Computed values

The (100) facet of cubic ytterbium zinc selenide (Yb$_{2}$ZnSe$_{4}$) (#227) was studied in r²SCAN, where its work function φ equals 5.7 eV. the tetragonal In$_{2}$SbTe(111) surface (#123) was studied in r2SCAN+rVV10, where its work function φ equals 4.5 eV. Within r²SCAN, the (10$\bar{3}$) facet of triclinic Ag$_{5}$Au$_{4}$Zn$_{2}$ intermetallic (#2) is found to have a work function φ of 4.7 eV. Within r²SCAN, the antiperovskite Nd$_{3}$InN(211) surface is found to have a work function φ of 2.7 eV. The (21$\bar{3}$0) facet of hexagonal LiMg$_{6}$ intermetallic (#176) was studied in r²SCAN, where its work function φ equals 3.7 eV. Within r2SCAN+rVV10, the (010) facet of orthorhombic BaCu intermetallic (#63) is found to have a work function φ of 2.5 eV. As measured, BaCu (P63/mmc) has a work function of 2.5 eV. The (10$\bar{1}$0) facet of hexagonal La$_{3}$MgBi$_{5}$ intermetallic (#193) was studied in r2SCAN+rVV10, where its work function φ equals 3.9 eV. The (10$\bar{1}$1) facet of rhombohedral MnFe$_{8}$ intermetallic (#148) was studied in r²SCAN, where its work function φ equals 3.9 eV. Within r²SCAN, the (121) facet of orthorhombic Ni$_{3}$Sn intermetallic (#59) (nonmagnetic calculation) is found to have a work function φ of 4.7 eV. Within r²SCAN, the (31$\bar{2}$) facet of monoclinic titanium niobium carbide (Ti$_{3}$Nb$_{2}$C$_{4}$) (#12) is found to have a work function φ of 4.0 eV. Within r²SCAN, the (113) facet of tetragonal holmium zinc antimonide (Ho$_{2}$ZnSb$_{4}$) (#115) is found to have a work function φ of 4.3 eV. Within r²SCAN, the (10$\bar{1}$0) facet of trigonal nickel gold germanide (NiAuGe$_{2}$) (#164) (nonmagnetic calculation) is found to have a work function φ of 4.8 eV. the tetragonal La$_{5}$SbTe$_{4}$(110) surface (#139) was studied in r2SCAN+rVV10, where its work function φ equals 3.0 eV. Within r²SCAN, the (331) surface of ScFe2 (Fd-3m) is found to have a work function φ of 3.5 eV. The (103) facet of orthorhombic Ca$_{2}$Pd$_{3}$ intermetallic (#71) was studied in r2SCAN+rVV10, where its work function φ equals 3.3 eV. The (201) facet of monoclinic tungsten aluminum silicide (W$_{3}$Al$_{2}$Si$_{4}$) (#5) was studied in r²SCAN, where its work function φ equals 4.5 eV.